compound, space group, case, theory, net magnetic moment μ [μ_B/atom], experimental value
SnMn3C, "Cmcm, no. 63", -, BEEF-vdW, 1.35, "SnMn3C (perovskite, Pm-3m): saturation moment per atom 0.42 μB (ferromagnetic, per Mn atom)"
Pd3Co5, "R3m, no. 160", -, r2SCAN+rVV10, 1.31, -
CuAgSc4, "P4/mmm, no. 123", -, HISS, 0.45, -
Pd2GdSi, "Pnma, no. 62", "(100)-oriented surface, 7.3 Å film", DFT-PBEsol, 1.82, -
Cu5Ni, "P-3m1, no. 164", "(11-20)-oriented surface, 6.3 Å film", DFT-PBEsol, 0.05, -
BiMnCsCl6, "P312, no. 149", "(11-20)-oriented surface, 6.8 Å film", hybrid DFT (HSE06), 0.56, -
InIr2U2, "P4/mbm, no. 127", "(100)-oriented surface, 11.4 Å film", hybrid DFT (HSE06), 0.89, -
Rh3CoMg2Ca4, "C2, no. 5", -, DFT-PBEsol, 0.10, -
CrCdTlCl6, "P312, no. 149", "(11-20)-oriented surface, 9.7 Å film", optB88-vdW, 0.33, -
OsHBr6, C2/m, -, r2SCAN+D3(BJ), 0.38, -
Pt3Mn, "P63/mmc, no. 194", -, HSEsol, 1.35, "Pt3Mn (Pm-3m): net moment 1.01 μB/atom (give or take 0.08, on a bulk sample)"
MoGe2O6, "C2/c, no. 15", "(001)-oriented surface, 7.9 Å film", hybrid DFT (HSE06), 0.07, -